DFT results

Q: What does SCAN give for Na1 P2 S6 Yb1 (space group P$\bar{1}$) (remark: in its own antiferromagnetic order)?
A: The net spin moment is 0.00 μB per atom.

Task: estimate the LC-ωPBE result for monoclinic zinc tungsten oxide (using the r²SCAN-relaxed structure).
Answer: computed electronic band gap 9.75 eV

Experiment gives ZnSb2O6 (P42/mnm) a volume of 11.19 Å³/atom (diffraction).
Q: What does r2SCAN+D3 give for ZnSb2O6 (space group P42/mnm)?
A: The volume per atom is 11.2 Å³ per atom.

Task: estimate the B3LYP result for C40 vanadium disilicide.
Answer: net spin moment 0.10 μB per atom